Formula & Space group & Case & Theory & Remark & Result & observed \\
\hline
zinc blende ZnTe & - & -0.8% axial strain in the [111] direction & r²SCAN & - & lowest optical phonon at the zone centre (negative if imaginary) 176.9 cm⁻¹; mean electronic relative permittivity 7.846; long-wavelength refractive index (mean over directions) 2.801 & unstrained ZnTe (F-43m): electronic permittivity 7.28; unstrained ZnTe (cubic, F-43m): refractive index 2.99 (at 633 nm) \\
InAl$_3$P$_3$Sb & Pmm2 & (001) plane strained biaxially by +3% & PBEsol & - & volume 24 Å³ per atom & - \\
LaTaN$_2$S & P4mm & - & MS2 & - & calculated smallest direct gap 0.977 eV & - \\
Cd3Zn2Se2Te3 & R3m & -1.5% biaxial strain in the (0001) plane & PET-OMat-S (machine-learned potential) & - & lowest optical phonon at the zone centre (negative if imaginary) 25.40 cm⁻¹ & - \\
NaZnSO$_4$F & C2/c & - & PBEsol & without LO-TO splitting & top optical phonon 1117 cm⁻¹ & - \\
Pb$_2$CdSn$_2$S$_5$ & R-3m & - & PET-MAD-S 1.6 (machine-learned potential) & - & elastic constant C44 24.72 GPa; Poisson's ratio (Hill average) 0.358; longitudinal speed of sound in a polycrystal 3.663 km/s; transverse speed of sound in a polycrystal 1.721 km/s; elastic Debye temperature 198.4 K & - \\
Hf2CN & Pmma & - & r²SCAN+SOC & - & volume 12 Å³ per atom & - \\
Nb$_4$Ni$_4$SiGe$_3$ & I4mm & +0.75% axial strain in the [110] direction & r²SCAN & without LO-TO splitting & top optical phonon 396 cm⁻¹ & - \\